{"compound": "AlAgPd14", "space_group": "Amm2", "method": "r²SCAN", "theoretical band gap [eV]": 0.00}
{"compound": "EuBrCl2", "space_group": "Pm", "method": "HSE06", "theoretical band gap [eV]": 1.01}
{"compound": "InSc2YN", "space_group": "P4/mmm", "method": "r²SCAN", "theoretical band gap [eV]": 0.00}
{"compound": "Ca2ScMoO6", "space_group": "C2/m", "method": "HSE06", "theoretical band gap [eV]": 1.52}
{"compound": "MgRbCs2F6", "space_group": "Fm-3m", "method": "HSE06", "theoretical band gap [eV]": 0.71}
{"compound": "SnCa5S6", "space_group": "C2/m", "method": "r²SCAN", "theoretical band gap [eV]": 2.18}
{"compound": "Cs3PtP2", "space_group": "C2/c", "method": "HSE06", "theoretical band gap [eV]": 0.00}
{"compound": "HfSeS", "space_group": "P21/m", "method": "r2SCAN+rVV10", "theoretical band gap [eV]": 1.01}
{"compound": "Ga2ScTlBr6", "space_group": "R3", "method": "r2SCAN+rVV10", "theoretical band gap [eV]": 2.27}
{"compound": "MnSe2O5", "space_group": "C2/c", "method": "HSE06", "theoretical band gap [eV]": 3.72}
{"compound": "PaNH2", "space_group": "Pmmn", "method": "HSE06", "theoretical band gap [eV]": 0.83}
{"compound": "PdNi7", "space_group": "Fm-3m", "method": "HSE06", "theoretical band gap [eV]": 0.00}
{"compound": "GaCa5Si2", "space_group": "I4/mcm", "method": "r²SCAN", "theoretical band gap [eV]": 0.00}
{"compound": "ZrMn2LiSe6", "space_group": "P-3m1", "method": "r2SCAN+rVV10", "theoretical band gap [eV]": 0.00}
{"compound": "Sn2TeAt2", "space_group": "R-3m", "method": "HSE06", "theoretical band gap [eV]": 0.87}
{"compound": "Ba2HCl3", "space_group": "Ibam", "method": "HSE06", "theoretical band gap [eV]": 5.23}
{"compound": "K2ZrO6H6", "space_group": "R-3", "method": "HSE06", "theoretical band gap [eV]": 7.09}
{"compound": "Cr2Ga4O9", "space_group": "P-3c1", "method": "HSE06", "theoretical band gap [eV]": 4.91}
{"compound": "TiInAgS3", "space_group": "Cmcm", "method": "HSE06", "theoretical band gap [eV]": 0.42}
{"compound": "Al2Si4O12", "space_group": "P-1", "method": "HSE06", "theoretical band gap [eV]": 5.71}
{"compound": "In5CuS8", "space_group": "P-42m", "method": "HSE06", "theoretical band gap [eV]": 1.54, "measured": "In5CuS8 (alloy, Fd-3m): band gap = 1.5 eV (optical gap)"}
{"compound": "C11H7Cl2NS", "space_group": "P21", "method": "HSE06", "theoretical band gap [eV]": 4.29}
{"compound": "PaGa2KBr8", "space_group": "P2/m", "method": "r2SCAN+rVV10", "theoretical band gap [eV]": 0.74}
{"compound": "CuMgS2O8", "space_group": "P21/c", "method": "HSE06", "theoretical band gap [eV]": 4.04}
{"compound": "CrAgP2Se6", "space_group": "C2", "method": "HSE06", "theoretical band gap [eV]": 1.38}
{"compound": "VCoMg14O16", "space_group": "Pmmm", "method": "HSE06", "theoretical band gap [eV]": 2.45}
{"compound": "C13H15NO4S", "space_group": "P21", "method": "r2SCAN+rVV10", "theoretical band gap [eV]": 3.62}
{"compound": "LaK3Te2O9", "space_group": "P63/mmc", "method": "HSE06", "theoretical band gap [eV]": 4.75}
{"compound": "Na3CrRh2Se6", "space_group": "C2/m", "method": "r²SCAN", "theoretical band gap [eV]": 1.16}
{"compound": "K2InNpBr8", "space_group": "P2/m", "method": "HSE06", "theoretical band gap [eV]": 2.22}
{"compound": "Pd4Hf2ScSi4", "space_group": "Immm", "method": "r²SCAN", "theoretical band gap [eV]": 0.00}
{"compound": "W2FeLiO8", "space_group": "C2/c", "method": "HSE06", "theoretical band gap [eV]": 3.73}